{"compound": "KCoTe2", "space_group": "R3m", "method": "HSE", "lowest ω_opt(Γ) (< 0 if imaginary) [cm⁻¹]": 86.18}
{"compound": "CaCu2SiP", "space_group": "I4mm", "method": "r²SCAN", "atomic volume [Å^3/atom]": 15.7}
{"compound": "cubic perovskite CsMgCl3", "method": "r²SCAN+D3(BJ)-ATM", "static dielectric constant ε0": 7.8}
{"compound": "CuPF6", "space_group": "Fm-3m", "method": "vdW-DF3-opt1", "atomic volume [Å^3/atom]": 13.9}
{"compound": "V4CP2N", "space_group": "P-3m1", "method": "vdW-DF3-opt2", "E_form [eV per atom]": -0.90}
{"compound": "Hg5Se4Te", "space_group": "R3m", "system": "+2.4% uniaxial strain along [0001], other dimensions held", "method": "r²SCAN+D3(BJ)-ATM", "computed band-gap energy [eV]": 0.00}
{"compound": "Al4O4I3Br", "space_group": "Cm", "system": "on the lattice of Sc4O4I3Br", "method": "SevenNet-0+D3(BJ) (machine-learned potential)", "remark": "without LO-TO splitting", "highest Γ-point phonon frequency [cm⁻¹]": 683}
{"compound": "Mg2CoO3", "space_group": "P-3m1", "method": "r²SCAN", "atomic volume [Å^3/atom]": 9.4}
{"compound": "fcc Au", "system": "+3% biaxial strain in the (111) plane, other dimensions held", "method": "r²SCAN", "e-ph resistivity at 300 K (I ∥ ab) [μΩ cm]": 4.965, "phonon-limited resistivity along the c axis at 300 K [μΩ cm]": 4.552, "electron-phonon coupling constant λ": 0.332, "electronic MFP λe (T = 300 K) [nm]": 18.96, "lab value": "unstrained Au (Fm-3m): resistivity 2.3 μΩ cm (298 K), resistivity 2.2 μΩ cm (bulk value), electron–phonon coupling constant 0.13 (femtosecond pump-probe reflectivity)"}
{"compound": "ZrSe2Cl2", "space_group": "C2/m", "method": "rVV10", "atomic volume [Å^3/atom]": 25.2}
{"compound": "Ta2AgF12", "space_group": "P-1", "method": "vdW-DF3-opt2", "electronic density of states near the Fermi level (within about 0.4 eV) [states/eV per atom]": 0.214}
{"compound": "MgZnPb2As4", "space_group": "I-4", "system": "+2.4% uniaxial strain along [100]", "method": "HSE", "strain energy per atom [meV/atom]": 2.425, "σ (uniaxial, tension positive) [GPa]": 1.013}
{"compound": "Ba2CaWO6", "space_group": "C2/m", "system": "+2% uniaxial strain along [001], other dimensions held", "method": "GGA-PBEsol", "remark": "without LO-TO splitting", "highest Γ-point phonon frequency [cm⁻¹]": 797, "lab value": "unstrained Ba2CaWO6 (I4/m): highest zone-centre phonon 834 cm⁻¹ (powder, Raman)"}
{"compound": "InSb", "space_group": "Cmcm", "system": "+3.6% biaxial strain in the (010) plane, other dimensions held", "method": "HSE", "computed band-gap energy [eV]": 0.00, "lab value": "unstrained InSb (cubic, F-43m): band gap 0.18 eV (300 K)"}
{"compound": "Sr2PN", "space_group": "Cm", "method": "HSE", "electronic density of states near the Fermi level (within about 0.4 eV) [states/eV per atom]": 0.401}
{"compound": "In2GaAlP4", "space_group": "Cm", "method": "PET-OMAD-S (machine-learned potential)", "atomic volume [Å^3/atom]": 22.8}